Computed values

- tetragonal Bi2O2Se (No. 139), external pressure of 2.5 GPa: OFR2 volume 18 Å³/atom; vs expt.: Bi2O2Se (I4/mmm) at ambient pressure: volume 18.49 Å³/atom (diffraction)